Calculated properties

At the PET-OMAD-S (machine-learned potential) level, LaYScGaC (Pmmm) (3 + 3 superlattice) shows an average volume per atom of 22.1 Å³ per atom. According to PBEsol, BaAu3Ga (I4mm) has an average DOS within approximately ±0.4 eV of the Fermi level of 0.430 states/eV per atom. According to r2SCAN-L, Re2AlGaSi2 (P4mm) (1 + 1 superlattice) has an E_f of -0.35 eV/atom. At the OFR2 level, YAuCd (P4/mmm) shows an E_f of -0.57 eV/atom. According to PBEsol, ordered SnPbS0.5Se0.5Te (R-3m) (4 + 4 superlattice) has an E_f of -0.40 eV/atom. According to MACE-MPA-0 (machine-learned potential), Pt4Ag2InGa (P4/mmm) (1 + 1 superlattice) has a VRH shear modulus G of 42.22 GPa, a Young's modulus (Voigt–Reuss–Hill average) of 115.4 GPa, a stiffness matrix element C11 of 193.5 GPa, a stiffness matrix element C12 of 106.4 GPa, a stiffness matrix element C13 of 129.1 GPa and a stiffness matrix element C33 of 176.6 GPa. At the PET-OMat-S (machine-learned potential) level, NaLiPbGeBr3Cl3 (R3) (1 + 1 superlattice) shows a stiffness matrix element C44 of 6.38 GPa, a maximum phonon frequency at Γ (simulation cell) of 235.6 cm-1, a νH of 0.223, a speed of sound (longitudinal, polycrystalline) of 2.123 km s⁻¹, a transverse sound velocity vt of the polycrystalline aggregate of 1.267 km s⁻¹ and a Debye temperature ΘD from the average sound velocity of 135.1 K. At the r2SCAN level, VWNi8 (Pmmm) (1 + 1 superlattice) (remark: doubtful: the average over energy may be far from the value at the Fermi level itself, and can even change the other way) shows an average DOS within approximately ±0.4 eV of the Fermi level of 1.346 states/eV per atom. According to r2SCAN, Sr2Ag2AsBi (P3m1) (remark: doubtful) has a reflectance at 589 nm of 44.66 %, a 589 nm refractive index of 4.705, a k at 589 nm of 1.208, a 193 nm refractive index of 1.489 and a k at 193 nm of 1.654. According to r2SCAN, ordered MnAl0.5In0.25Ga0.25 (P4/mmm) (1 + 1 superlattice) (remark: doubtful) has a stiffness matrix element C44 of 77.77 GPa, an orbital moment m_orb of the most strongly magnetic element of 0.010 μB, a νH of 0.092, a speed of sound (longitudinal, polycrystalline) of 4.443 km s⁻¹, a transverse sound velocity vt of the polycrystalline aggregate of 2.978 km s⁻¹ and a Debye temperature ΘD from the average sound velocity of 392.8 K. At the PBEsol level, Ti4CrMoCo2 (P4/mmm) (1 + 1 superlattice) shows a magnetization M of 0.04 μB/atom. At the SevenNet-l3i5 (machine-learned potential) level, HfCo4Zn (F-43m) shows an average volume per atom of 12.7 Å³ per atom. According to r2SCAN, HfTi2AlN (Cmcm) has an average volume per atom of 14.7 Å³ per atom. According to r2SCAN, ordered Zn0.5Cd0.5CN2 (R-3m) (1 + 1 superlattice) has an average volume per atom of 11.9 Å³ per atom. According to PET-OMat-S (machine-learned potential), Mo6RhGa (Pm-3) has an E_f of -0.11 eV/atom. At the SCAN+rVV10 level, CuAl2-type Ta2Ni shows an average volume per atom of 15.1 Å³ per atom. Experiment gives it a volume of 15.69 Å³/atom (diffraction). According to PBEsol, FePd5 (Cmmm) has a theoretical band-gap energy of 0.00 eV. At the WC level, ordered CuIn0.5Ga0.5O2 (R-3m) (1 + 1 superlattice) shows a theoretical band-gap energy of 0.50 eV. According to HSE06, LaFeC2 (Cc) (remark: doubtful: it includes the strain energy of another functional's geometry) has an E_f of -0.07 eV/atom. At the r2SCAN level, rock-salt VC (Fm-3m) shows an average volume per atom of 8.9 Å³ per atom. In experiments on it, the volume is 9.14 Å³/atom (diffraction). At the PET-MAD-S 1.6 (machine-learned potential) level, MgHfZr (P21/m) (2 + 2 superlattice) shows a VRH shear modulus G of 30.04 GPa, a Young's modulus (Voigt–Reuss–Hill average) of 78.00 GPa, a νH of 0.298, a speed of sound (longitudinal, polycrystalline) of 3.847 km s⁻¹, a transverse sound velocity vt of the polycrystalline aggregate of 2.063 km s⁻¹ and a Debye temperature ΘD from the average sound velocity of 241.0 K. At the LDA level, ScNiGa (Imma) shows a theoretical band-gap energy of 0.00 eV. At the PBEsol level, AlGaSe3 (Pmm2) (1 + 1 superlattice) (remark: doubtful) shows a mean clamped-ion dielectric constant of 7.252 and a static refractive index n(0) averaged over directions of 2.693. At the MS0 level, MnCu2Ag2ZnAl2 (P4/mmm) (2 + 2 superlattice) shows an average DOS within approximately ±0.4 eV of the Fermi level of 0.318 states/eV per atom, a spin polarization near EF of -21.13 % and a largest single-site spin moment (m_max) of 3.873 μB. At the LDA level, Ba2CuZn4Ge3 (P-4m2) shows an average volume per atom of 19.6 Å³ per atom. At the PBEsol level, NbPd3 (Pmmn) shows an average DOS within approximately ±0.4 eV of the Fermi level of 0.584 states/eV per atom. According to r2SCAN, MgNb2C (R-3m) has an E_f of -0.35 eV/atom. At the CAM-B3LYP level, CdSiAsP (I212121) (1 + 1 superlattice) shows a theoretical band-gap energy of 4.47 eV. According to r2SCAN-L, TaNi3Ga2 (P4/mmm) (remark: doubtful: it includes the strain energy of another functional's geometry) has an E_f of -0.30 eV/atom. According to PBEsol+DMFT, FePdNi4 (P-3m1) (1 + 1 superlattice) has a maximum long-time d-shell magnetic moment in the paramagnetic phase of 2.108 μB and a largest instantaneous d-shell moment m_inst of 2.526 μB. According to PBEsol, ScNi4Au (F-43m) has an average DOS within approximately ±0.4 eV of the Fermi level of 1.131 states/eV per atom. At the HSE06 level, Zr2CuP2 (P63/mmc) shows an E_f of -1.16 eV/atom.